Simulation summary

crystal & space group & case & functional & remark & result & experimental value \\
\hline
PtNi3Ge4 & P21/m, #11 & - & MACE-MPA-0 (machine-learned potential) & - & B0 123 GPa & - \\
CdZn3STe3 & Pmm2, #25 & - & PET-MAD-S 1.6 (machine-learned potential) & - & B0 48 GPa & - \\
ScTiN2 & P4/mmm, #123 & at 5 GPa & LDA & without LO-TO splitting & highest optical phonon frequency at Γ 643 cm-1 & - \\
Ge3C & R3m & - & PBEsol & doubtful: it includes the strain energy of another functional's geometry & formation enthalpy 0.56 eV per atom & - \\
hexagonal BaVSe3 & P63/mmc & +2% biaxial strain in the (0001) plane & PBE & - & mean atomic volume 26.2 Å^3/atom & unstrained BaVSe3 (P63/mmc): volume = 24.87 Å³/atom (diffraction) \\
VNbCN & P3m1, #156 & +3% biaxial strain in the (11-20) plane, other dimensions held & PW91 & - & electronic density of states near the Fermi level (within about 0.2 eV) 0.555 states/eV per atom; Fermi velocity averaged over the Fermi surface 3.183 10⁵ m/s & - \\
ZnSnO3 & C2/m, #12 & - & r²SCAN & doubtful: it includes the strain energy of another functional's geometry & formation enthalpy -1.76 eV per atom & - \\
W2Mo2Ge3Si5 & Pm & - & LDA & doubtful: it includes the strain energy of another functional's geometry & formation enthalpy -0.34 eV per atom & - \\
BaCdOS & R3m & on the lattice of BaSrOS & SevenNet-l3i5+D3(BJ) (machine-learned potential) & without LO-TO splitting & highest optical phonon frequency at Γ 293 cm-1 & - \\
AlTaSe2Te2 & - & two-dimensional (2D) nanosheet, +3% uniaxial strain along a shortest lattice vector, other dimensions held & PBE & doubtful & strain energy per atom 6.390 meV/atom & - \\
SrCaGa2H2F8 & I4/mmm, #139 & +1% biaxial strain in the (100) plane & PBEsol & - & lattice constant c 6.680 angstrom; calculated density 3.716 g/cm^3; nearest-neighbor distance averaged over all atoms 1.931 angstrom; shortest F nearest-neighbour distance 1.932 angstrom; first-shell F bond distance (max.) 1.932 angstrom; strain along the (100) plane normal -0.667 % & - \\
Ti3NbSi8 & Amm2 & - & BLYP & - & electronic density of states near the Fermi level (within about 0.4 eV) 0.393 states/eV per atom & - \\
LaMn3Si2 & P6/mmm, #191 & no spin & PBEsol & - & unit-cell parameter a 5.197 angstrom; lattice constant c 3.731 angstrom; calculated density 6.848 g/cm^3; nearest-neighbor distance averaged over all atoms 2.495 angstrom & - \\
cubic perovskite SrRuO3 & - & - & r²SCAN & not the ground state & mean atomic volume 12.3 Å^3/atom & SrRuO3 (Pnma): volume = 12.08 Å³/atom (diffraction) \\
CoAg2Al & P3m1, #156 & at 5 GPa & PBEsol & - & volumetric strain -3.500 % & - \\
ordered Sn0.5Si2.5C & Cm, #8 & - & MACE-MPA-0 (machine-learned potential) & - & mean atomic volume 16.4 Å^3/atom & - \\
ordered W0.5Mo0.5O3 & - & two-dimensional (2D) nanosheet & PBEsol+U & - & CBM effective mass 0.36 mₑ & - \\
Ba2H3NSe6 & P-62m & - & r²SCAN & - & formation enthalpy -0.61 eV per atom & - \\
ZrFeAuIn & P4mm, #99 & - & PBE & - & calculated density 10.38 g/cm^3; nearest-neighbor distance averaged over all atoms 2.818 angstrom; unit-cell parameter a 3.365 angstrom; lattice constant c 6.481 angstrom; average nearest-neighbor distance at the 9-coordinate Fe site 2.834 angstrom & - \\
Pt4SSe3Te4 & P3m1 & - & PBE+D3(BJ) & - & formation enthalpy -0.38 eV per atom & - \\
KCaCrF6 & P321 & - & PBE+U & - & calculated band gap on the k-point mesh, which may exceed the true gap (0 if below 0.1 eV) 4.11 eV & - \\
AgAuO & P4/mmm & - & revPBE & - & formation enthalpy 0.29 eV per atom & - \\
Ga4NAs3 & Cmmm, #65 & - & PBE & - & unit-cell parameter a 7.342 angstrom; b-axis lattice constant 10.45 angstrom; lattice constant c 3.629 angstrom; calculated density 6.177 g/cm^3; nearest-neighbor distance averaged over all atoms 2.402 angstrom; shortest Ga nearest-neighbour distance 2.112 angstrom & - \\
D019 YAl3 & - & -3.6% biaxial strain in the (0001) plane & r²SCAN & without LO-TO splitting & highest optical phonon frequency at Γ 328 cm-1 & - \\
NaAs & P4/mmm, #123 & - & LDA+SOC & - & Fermi velocity averaged over the Fermi surface 10.96 10⁵ m/s & - \\
CoAg & P-3m1 & - & LAK & doubtful: it includes the strain energy of another functional's geometry & formation enthalpy 0.30 eV per atom & - \\
BaMg2Sb2 & P-3m1, #164 & - & rev-vdW-DF2 & - & VRH shear modulus G 24.03 GPa; Hill Young's modulus EH 59.09 GPa; C11 68.71 GPa; C12 22.39 GPa; C13 19.75 GPa & - \\
ordered Hf0.4Ti0.6O2 & R-3m, #166 & on the lattice of Hf2Zr3O10 & RPBE & - & calculated energy band gap 1.33 eV & - \\
Sr2ScTaO6 & P4/mmm, #123 & - & PBE & - & mean atomic volume 13.7 Å^3/atom & - \\
wurtzite CuCl & - & -1% uniaxial strain along [1-100] & PET-OMat-S+D3(BJ) (machine-learned potential) & without LO-TO splitting & highest optical phonon frequency at Γ 277 cm-1 & unstrained CuCl (F-43m): highest zone-centre phonon = 166 cm⁻¹ (4.2 K, inelastic neutron scattering) \\
IrMoO5 & Amm2, #38 & -1.6% biaxial strain in the (001) plane & r²SCAN & - & unit-cell parameter a 3.703 angstrom; b-axis lattice constant 3.859 angstrom; lattice constant c 12.47 angstrom; calculated density 6.861 g/cm^3; nearest-neighbor distance averaged over all atoms 1.865 angstrom; shortest Ir nearest-neighbour distance 1.851 angstrom & - \\
WMoSe2Te2 & P3m1 & - & PBE+D3(BJ) & - & calculated Eg (direct) 1.186 eV & - \\